We ran HSE06 hybrid DFT on a neutral vacancy on the O sublattice (V_O) (next to 2 In and 1 Sb) in orthorhombic In2 Mo1 O8 Sb1 (Cmmm, #65) (24-atom cell) (remark: not the ground state; doubtful) and found that its calculated widest band gap in the vicinity of the Fermi level is 1.066 eV.
We ran rVV10 on a substitutional Nb impurity at the Te site (Nb_Te) (6-fold site) in rhombohedral O9 Te4 (R-3, #148) (1 in 8) and found that its calculated widest band gap in the vicinity of the Fermi level is 2.082 eV and its calculated HOMO-LUMO gap is 0.000 eV.
When monoclinic Ge1 Se4 Sn1 (Pc, #7) is calculated with MS-B86bl, the calculated widest band gap in the vicinity of the Fermi level is 1.907 eV and the calculated HOMO-LUMO gap is 1.907 eV.
When Se substituting for Te in RbK2TeH (P4/mmm) (1 in 8) is calculated with r2SCAN meta-GGA, the calculated widest band gap in the vicinity of the Fermi level is 3.197 eV and the calculated HOMO-LUMO gap is 3.197 eV.
We ran HSE06 hybrid DFT on a substitutional Rb impurity at the Ba site (Rb_Ba) in cubic Ba2 In1 O6 Os1 (Fm-3m, #225) (1 in 6) (remark: not the ground state) and found that its calculated widest band gap in the vicinity of the Fermi level is 1.567 eV, its calculated HOMO-LUMO gap is 0.000 eV, its net spin magnetic moment per cell is 8 Bohr magnetons and its largest atomic spin magnetic moment is 1.579 Bohr magnetons.
When a substitutional Na impurity at the Li site (Na_Li) in monoclinic LiInP2O7 (lithium indium pyrophosphate) (P2_1, #4) (1 in 6) is calculated with CAM-B3LYP, the calculated widest band gap in the vicinity of the Fermi level is 9.482 eV and the calculated HOMO-LUMO gap is 9.482 eV.
We ran DSH on a substitutional S impurity (S_B) (7-fold site) in alpha-elemental boron (R-3m, #166) (8.33% S) (remark: doubtful) and found that its calculated widest band gap in the vicinity of the Fermi level is 0.475 eV. Measurements on undoped B (β, R-3m) find a band gap of 1.5 eV (300 K).
We ran DFT (PBEsol) on FeSi-type ruthenium monosilicide (P2_13, #198) and found that its calculated widest band gap in the vicinity of the Fermi level is 0.222 eV and its calculated HOMO-LUMO gap is 0.222 eV. Experiment gives RuSi (P213) a band gap of 0.31 eV (activated resistivity).
When Al substituting for Pb (site 2 of 3) in Pb4Hf3TiO12 (Pm) (12.5% Al) is calculated with HSE06 hybrid DFT, the calculated widest band gap in the vicinity of the Fermi level is 2.093 eV, the calculated HOMO-LUMO gap is 1.702 eV, the net spin magnetic moment per cell is 1 Bohr magnetons and the largest atomic spin magnetic moment is 0.730 Bohr magnetons.
When a neutral S interstitial (S_i) in monoclinic Ga1 In3 S2 Se2 (Cm, #8) (24-atom cell) is calculated with HSE06+D3(BJ), the calculated widest band gap in the vicinity of the Fermi level is 1.942 eV and the calculated HOMO-LUMO gap is 1.942 eV.
When a neutral P antisite on the In site (P_In) in orthorhombic Al3 As3 In1 P1 (Pmm2, #25) (32-atom cell) is calculated with HSE06 hybrid DFT, the calculated widest band gap in the vicinity of the Fermi level is 0.543 eV.
We ran DD-RSH-CAM on orthorhombic C1 Ge2 Si3 (C222_1, #20) and found that its calculated widest band gap in the vicinity of the Fermi level is 0.764 eV and its calculated HOMO-LUMO gap is 0.764 eV.